{"formula": "monoclinic NiSiO4", "sg": "#12", "xc": "r²SCAN+U", "volume per atom [Å³ per atom]": 12.3}
{"formula": "orthorhombic Bi2Se2S", "sg": "#62", "xc": "r²SCAN+rVV10", "volume per atom [Å³ per atom]": 27.5}
{"formula": "tetragonal Cd3Hg2SeS4", "sg": "#119", "xc": "HSE06", "computed band gap [eV]": 1.04}
{"formula": "chalcopyrite ZnGeAs2", "case": "(102)-oriented surface", "xc": "r2SCAN", "surface energy γ [J/m2]": 0.74}
{"formula": "orthorhombic Ge2Bi5", "sg": "#53", "xc": "r²SCAN+rVV10", "formation energy per atom [eV atom⁻¹]": 0.05}
{"formula": "hexagonal Zn3N2", "sg": "#194", "xc": "r2SCAN", "crystal density [g cm⁻³]": 6.40, "cohesion energy [eV atom⁻¹]": 2.81, "density of states at the Fermi level [per eV per atom]": 0.004, "measured": "Zn3N2 (cubic, Ia-3): density = 6.22 g/cm³ (298 K)"}
{"formula": "monoclinic Au2CuGeP2", "sg": "#7", "xc": "r²SCAN+rVV10", "formation energy per atom [eV atom⁻¹]": -0.08}
{"formula": "HfTiB4", "sg": "P6/mmm", "xc": "r2SCAN", "crystal density [g cm⁻³]": 8.11, "formation energy ΔE_cp relative to the most competing phases [meV/atom]": 12, "cohesion energy [eV atom⁻¹]": 7.05, "density of states at the Fermi level [per eV per atom]": 0.11}
{"formula": "rhombohedral InNa4O2F3", "sg": "#166", "xc": "r2SCAN", "remark": "without LO-TO splitting", "highest optical phonon frequency at Γ [cm⁻¹]": 511}
{"formula": "Pd3Se2", "sg": "R32", "xc": "r2SCAN", "bulk modulus B [GPa]": 98}
{"formula": "orthorhombic PtCaO3", "sg": "#62", "case": "ISPIN = 1", "xc": "r²SCAN+rVV10", "volume per atom [Å³ per atom]": 11.4, "measured": "PtCaO3 (Cmcm): volume = 11.40 Å³/atom (diffraction)"}
{"formula": "monoclinic BeMgB4C4", "sg": "#8", "case": "(100)-oriented surface", "xc": "r2SCAN", "remark": "may be polar", "surface energy γ [J/m2]": 1.48}
{"formula": "orthorhombic PtSrSe2", "sg": "#71", "xc": "r2SCAN", "formation energy per atom [eV atom⁻¹]": -1.17}
{"formula": "rhombohedral NaRuO6H6", "sg": "#148", "xc": "r²SCAN+rVV10", "magnetization M [μB per atom]": 0.00}
{"formula": "schafarzikite (FeSb2O4)", "xc": "r²SCAN+U+rVV10", "volume per atom [Å³ per atom]": 15.6, "measured": "volume = 15.60 Å³/atom (diffraction)"}
{"formula": "monoclinic RuBiO4", "sg": "#4", "xc": "r2SCAN", "volume per atom [Å³ per atom]": 12.7}